HSE06+D3 predicts that AgHg₂Te₂I [#44] has a formation enthalpy of -0.2 eV/atom.

r2SCAN gives Hf₆CoAl₂ [#189] a vF of 3.06 10⁵ m/s.

r2SCAN predicts that YCoIn₅ [#123] has a net magnetic moment μ of 0.0 μB/atom.

BSE on r2SCAN gives H3B3O3 [R3] an O K-edge linear dichroism of 7.194 Mb and a BSE core-exciton binding energy of the first O K-edge peak of 3.7 eV.

PBEsol predicts that MgRu₂P₂ [#139] has an electrical resistivity at 300 K of 25 μΩ cm.

a symmetry test for piezoelectricity predicts that Na2AlBS4 [P2/c] has a magnitude of the longitudinal piezoelectric coefficient d33 along c of 0.0 pC/N, a maximum electromechanical coupling coefficient k_t² of 0.0 %, a highest longitudinal piezoelectric charge constant of 0.0 pC/N, a piezoelectric coefficient e33 along the direction of its maximum of 0.00 C/m², a max. clamped-film piezoelectric constant e31,f of 0.00 C/m² and a g33,max of 0 mV m/N.

r2SCAN+D4 predicts that ScOBr [#59] has a lowest hole effective mass in any crystal direction of 0.71 m_e, an energy separation between the highest and second-highest valence bands at the VBM k-point of 0.09 eV and a hole effective mass averaged in the layer plane of 1.15 m_e.

r2SCAN+rVV10, from the optical spectrum gives LuCoC [#131] a ħω_p (Drude) of 2.51 eV.

PBE predicts that LiScCuZn [#216] has a net magnetic moment μ of 0.0 μB/atom.

PBEsol gives LiNbWO₆ [#143] an average volume per atom of 11 Å³/atom. Experimentally, LiNbWO6 (P-421m) has a volume of 11.29 Å³/atom (diffraction).

r2SCAN+rVV10 predicts that CaZnH₄ [#121] has a net magnetic moment μ of 0.0 μB/atom.

G0W0@r2SCAN predicts that KSnVO₄ [#63] (start: r²SCAN) has a smallest vertical quasi-particle gap at the G₀W₀ level with an r²SCAN reference of 3.94 eV and a minimum direct gap minus fundamental gap from G0W0 on top of r2SCAN of 0.07 eV.

phonons alone in PBEsol, at 300 K predicts that CaCu2Zn3 [P6/mmm] has an electron λ_mfp(300 K) of 12.1 nm.

r2SCAN+rVV10 gives Tl₂MgF₄ [#139] a formation enthalpy of -2.8 eV/atom.

r2SCAN gives Sr₃Ir₄In₄ [#217] a formation enthalpy of -0.4 eV/atom.

r2SCAN+rVV10 predicts that Pt₃Au₄Sn₇ [#166] has a net magnetic moment μ of 0.0 μB/atom.

r2SCAN+rVV10 gives KNaSb₂S₄ [#2] an average volume per atom of 26 Å³/atom.

HSE06 predicts that Pb₃Sn(CO₃)₄ [#160] has a calculated band gap of 4.2 eV.

r2SCAN predicts that Pt₅P₂ [#15] has a crystallographic density Dx of 15.91 g/cm3, an E_hull (compound itself excluded from the hull) of -104 meV per atom, a cohesive energy of the solid of 5.47 eV/atom and a density of states at the Fermi energy of 0.40 per eV per atom.

HSE06 predicts that K5Ti3O6F5 [P21] has a calculated min. direct gap of 2.81 eV.

r2SCAN's bands fitted to HSE06's (with spin-orbit coupling) predicts that ordered Mg₀.₅Zn₀.₅O [#141] (temperature: 300, bands: hse06, carriers: holes, doping: 19) has a HSE06+SOC band gap of the bands used of 3.75 eV.

BEEF-vdW against the same mixture predicts that NiZrSe₂ [#156] (compare: mixture) has a formation energy from competing phases (BEEF-vdW) of 88 meV per atom.

optB86b-vdW predicts that CaMg₄Sb₂Te₂ [#164] has a crystallographic density Dx of 4.26 g/cm3.

r2SCAN predicts that Cu2ZnSiTe4 [I-4] (temperature: 600, doping: 20) has an electron m*_cond at n = 10²⁰ cm⁻³ and 600 K of 0.39 m_e, a doping-optimised n-type power factor along the most favourable axis at 600 K for a 10 fs scattering time of 23.1 μW/(cm K²), a conductivity effective mass at a hole concentration of 10²⁰ cm⁻³ and 600 K of 0.50 m_e, a Nv*K* for holes (p = 10²⁰ cm⁻³, T = 600 K) of 5.2 and a peak thermoelectric power factor (PF) for holes along the most favourable axis at 600 K with a constant relaxation time of 10 fs of 43.9 μW/(cm K²).